{"compound": "Ta5Ge3", "space_group": "I4/mcm", "method": "BEEF-vdW", "ΔEf [eV/atom]": -0.33}
{"compound": "CoS2", "space_group": "Pa-3", "method": "optB86b-vdW", "ΔEf [eV/atom]": -0.47, "experimental value": "formation enthalpy = -152.1 kJ/mol (cubic, 298 K)"}
{"compound": "NbAlCa₂O₆", "space_group": "P2₁/c", "method": "r2SCANh", "ΔEf [eV/atom]": -3.30}
{"compound": "B1 sodium bromide", "method": "PET-MAD (a learned potential that was trained on r2SCAN), at its own relaxed structure and not DFT's", "ΔEf [eV/atom]": -1.81, "experimental value": "formation enthalpy = -361 kJ/mol (cubic, 298 K)"}
{"compound": "Ga₃Rh", "space_group": "P4₂/mnm", "method": "PBEsol", "ΔEf [eV/atom]": -0.43, "experimental value": "formation enthalpy = -179.6 kJ/mol (powder, high-temperature direct synthesis calorimetry)"}
{"compound": "tetragonal barium titanate", "space_group": "P4mm", "method": "r2SCAN0", "ΔEf [eV/atom]": -3.46, "experimental value": "formation enthalpy = -1641 kJ/mol, or -3.402 eV/atom (tetragonal)"}
{"compound": "orthorhombic silicon diselenide", "method": "PBE", "ΔEf [eV/atom]": -0.46, "experimental value": "formation enthalpy = -180 kJ/mol (298 K, thermochemical tables)"}
{"compound": "LuNiSi3", "space_group": "Cmmm", "method": "B3LYP", "ΔEf [eV/atom]": -0.52}
{"compound": "Ru₃Ba₄O₁₀", "space_group": "Cmce", "method": "PBEsol", "ΔEf [eV/atom]": -2.02}
{"compound": "GaMnFe₂", "space_group": "Fm3̄m", "method": "PBE", "ΔEf [eV/atom]": -0.07}
{"compound": "LiCrGe2O6", "space_group": "P21/c", "method": "r2SCAN+rVV10", "ΔEf [eV/atom]": -2.11}
{"compound": "antifluorite lithium telluride", "method": "rVV10", "ΔEf [eV/atom]": -1.05, "experimental value": "formation enthalpy = -355.64 kJ/mol, or -1.2287 eV/atom (298.15 K)"}
{"compound": "ZrSi2", "space_group": "Cmcm", "method": "BLYP", "ΔEf [eV/atom]": -0.42, "experimental value": "formation enthalpy = -159.4 kJ/mol (orthorhombic, 298 K)"}
{"compound": "MoAg₂I₄O₁₄", "space_group": "C2/c", "method": "revPBE+D3", "ΔEf [eV/atom]": -0.52}
{"compound": "rutile titanium dioxide", "space_group": "P4₂/mnm", "method": "RPBE", "ΔEf [eV/atom]": -2.83, "experimental value": "formation enthalpy = -945 kJ/mol (rutile, 298 K)"}
{"compound": "Ni3Sn4", "space_group": "C2/m", "method": "vdW-DF3-opt2", "ΔEf [eV/atom]": -0.24, "experimental value": "formation enthalpy = -177.3 kJ/mol"}